Simulation summary

When YLuScAlO₆ in R3 is calculated with MACE-MPA-0 (machine-learned potential), the volume per atom is 12.1 Å³ per atom. When ZrPbH3 in Cmcm is calculated with TPSS (remark: doubtful: it includes the strain energy of another functional's geometry), the formation energy is -0.12 eV atom⁻¹. When CsRbO₆Cl₂ in R3m is calculated with PBE, the static εr is 5.9. When the (11-20) surface of MnCoS2 in R-3m (5.3 Å film) is calculated with LDA (remark: doubtful: it includes the strain energy of another functional's geometry), the surface energy σ is 0.79 J/m^2. We ran rev-vdW-DF2 on a sheet of GeBi2Te4 in R-3m (1 layer) and found that its cleaving energy is 0.33 J/m^2. When the alpha-lithia(110) surface (13.1-Å-thick slab) is calculated with HSE06@PBE, the EA is 1.29 eV. We ran PBE on the (100) surface of ZrTi2O in Cmmm (9.3 Å film) and found that its N(E) within ~0.2 eV of EF is 0.972 states/eV per atom. We ran HSE06@PBE on Sn₃PbO₄ (tin lead oxide) in I4mm and found that its computed energy band gap is 0.71 eV. When a 2D sheet of PbBi₂Te₄ (lead bismuth telluride) in R3m (1 ML) is calculated with PET-MAD-S 1.6 (machine-learned potential) (remark: doubtful: it includes the strain energy of another functional's geometry), the formation energy is -0.30 eV atom⁻¹. When MgCdCr4Se8 in F-43m is calculated with LAK, the magnetic moment is 0.86 Bohr magnetons per atom. When a sheet of C in R-3m (2 layers) is calculated with PBE (remark: doubtful), the E_vac − EF is 4.32 eV. Experiment gives C (graphene, P63/mmc) a work function of 4.34 eV (monolayer, film). When intermetallic NiFe in Fmmm is calculated with WC, the N(E) within ~0.4 eV of EF is 0.914 states/eV per atom, the spin polarization around the Fermi energy is -44.97 % and the maximum atom-resolved spin moment is 2.675 μB. Measurements on Fe0.5Ni0.5 (alloy, Fm-3m) find an ordered moment of 2.6 μB (for Fe, neutron diffraction and magnetometry). We ran PBE on the intermetallic MnAu₂Al(110) surface in Fm3̄m (6.8-Å-thick slab) and found that its E_vac − EF is 4.54 eV. We ran PBE on HfZrO₄ (hafnium zirconate) in P2₁ and found that its unit-cell edge length a is 5.168 Å, its unit-cell edge length b is 5.222 Å, its unit cell dimension c is 5.357 Å, its crystal density is 7.775 g/cm³, its mean NN distance is 2.088 Å and its ∠(a, c) of the conventional cell is 99.60 deg. We ran PBE on TiTaAl4 in Amm2 and found that its unit-cell edge length a is 3.784 Å, its unit-cell edge length b is 3.937 Å, its unit cell dimension c is 13.15 Å, its crystal density is 5.707 g/cm³, its mean NN distance is 2.732 Å and its shortest interatomic distance is 2.731 Å. We ran RPBE on Ag substituting for Si in GeSiO₄ in C222₁ (substitution level 1/4) and found that its net magnetic moment of the simulation cell (spin only) is 1 μB and its maximum atom-resolved spin moment is 0.128 μB. When GeSi₉ in I4̄m2 is calculated with PBEsol, the GH is 60.81 GPa, the polycrystalline Young's modulus (Hill) is 149.3 GPa, the C11 is 181.2 GPa and the C12 is 33.28 GPa. When the (10-10) surface of AgLiCl2 in R-3m (7.5 Å film) is calculated with r2SCAN, the mean NN distance is 2.441 Å, the separation of the film's two opposite outermost atomic planes is 6.944 Å and the shortest interatomic distance is 2.327 Å. When CsRbZn₂Br₆ (cesium rubidium zinc bromide) in P6̄m2 is calculated with PBEsol, the formation energy is -1.36 eV atom⁻¹. We ran PBEsol on the (11-20) surface of RbSrCO3F in P-6m2 (7.9 Å film) and found that its ionization potential is 5.31 eV. When Cu₃In₂AlO₆ (copper indium aluminum oxide) in C2/m is calculated with MACE-MPA-0 (machine-learned potential), the formation energy is -1.54 eV atom⁻¹. We ran MACE-MPA-0 (machine-learned potential) on InGaSeTe in C2 and found that its GH is 9.51 GPa, its polycrystalline Young's modulus (Hill) is 22.88 GPa, its Poisson's ratio (Hill) is 0.203, its longitudinal sound velocity vl (polycrystalline) is 2.215 km/s, its polycrystalline transverse sound velocity is 1.352 km/s and its Debye temperature from elastic constants is 141.2 K. When a slab model of the (101̄0) surface of TaMoN₂ (tantalum molybdenum nitride) (roughly 7 Å in thickness, outermost N sites occupied by P) is calculated with PBEsol, the E_vac − EF is 5.02 eV. When a slab model of the (100) surface of MnAlGe (manganese aluminum germanide) (roughly 10 Å in thickness, outermost Mn sites occupied by Cr) is calculated with vdW-DF2, the N(E) within ~0.2 eV of EF is 0.538 states/eV per atom, the spin polarization around the Fermi energy is -9.34 % and the maximum atom-resolved spin moment is 2.818 μB.